| Crystal | Space group | Theory | Cell volume per atom [Å3/atom] | experiment |
|---|---|---|---|---|
| SnVF<sub>6</sub> | #148 | r²SCAN+U | 13.8 | - |
| LaTiGe | #129 | r2SCAN | 23.9 | - |
| CsTlAg<sub>2</sub>Se<sub>2</sub> | #11 | r²SCAN+rVV10 | 28.1 | - |
| PdBi<sub>2</sub> | #58 | r2SCAN | 26.7 | PdBi2 (I4/mmm): volume 24.46 Å³/atom (diffraction) |
| CaCo<sub>2</sub>Zn<sub>3</sub> | #191 | PBE | 15.8 | - |
| ScCrO<sub>3</sub> | #148 | r²SCAN+U | 10.7 | - |
| Th<sub>2</sub>HgP<sub>2</sub> | #129 | r2SCAN | 25.0 | - |
| KLi(NO<sub>3</sub>)<sub>2</sub> | #148 | r²SCAN+rVV10 | 12.1 | - |
| Y<sub>2</sub>MgH<sub>8</sub> | #139 | r²SCAN+rVV10 | 8.6 | - |
| Rb<sub>3</sub>CrI<sub>5</sub>F | #6 | r²SCAN+rVV10 | 37.2 | - |
| Rb2VO(P2O7) | Pnma | r²SCAN+U | 16.5 | Rb2VO(P2O7) (P212121): volume 16.04 Å³/atom (diffraction) |
| EuAlH<sub>5</sub> | #4 | r2SCAN | 9.9 | - |
| HfTiO<sub>4</sub> | #13 | HSE06 | 11.0 | - |
| CsKIBr | Pmmn | PBE | 59.0 | - |
| Co7Pd | P4/mmm | r2SCAN | 11.5 | - |
| Ti<sub>4</sub>Fe<sub>3</sub>Rh | #229 | r2SCAN | 13.7 | - |
| CoTa<sub>2</sub>O<sub>6</sub> | #15 | r²SCAN+U | 11.8 | CoTa2O6 (P42/mnm): volume 11.43 Å³/atom (diffraction) |
| LaYAg<sub>2</sub>Te<sub>4</sub> | #164 | r²SCAN+rVV10 | 29.6 | - |
| Ba<sub>2</sub>OSe | #166 | r2SCAN | 28.1 | - |
| Ca<sub>2</sub>MgTl | #225 | r2SCAN | 29.1 | - |
| Lu<sub>2</sub>Ni<sub>2</sub>Ge | #71 | r2SCAN | 17.1 | - |
| Ni<sub>4</sub>B<sub>3</sub>N<sub>3</sub> | #156 | r2SCAN | 7.9 | - |
| RbUBe<sub>4</sub>P<sub>4</sub> | #123 | r2SCAN | 17.0 | - |
| BaSiB2O6 | P21/c | r2SCAN | 11.3 | - |
| Sr<sub>2</sub>GaOsO<sub>6</sub> | #166 | r²SCAN+rVV10 | 11.9 | - |
| Tl<sub>2</sub>CaS<sub>2</sub> | #164 | r2SCAN | 28.5 | - |
| (S<sub>2</sub>OF<sub>2</sub>)(SeF<sub>4</sub>) | #1 | r²SCAN+D3 | 17.7 | - |
| Sr<sub>4</sub>Ca<sub>2</sub>Cd<sub>3</sub> | #140 | r2SCAN | 39.0 | - |
| Ba<sub>2</sub>BiO<sub>4</sub> | #64 | r2SCAN | 18.4 | - |
| RbYO<sub>2</sub> | #194 | HSE06 | 17.0 | - |
| yttrium iridium iodide (Y3IrI3) | No. 11 | r2SCAN | 33.0 | - |
| LaNiSb | #194 | PBE | 24.0 | - |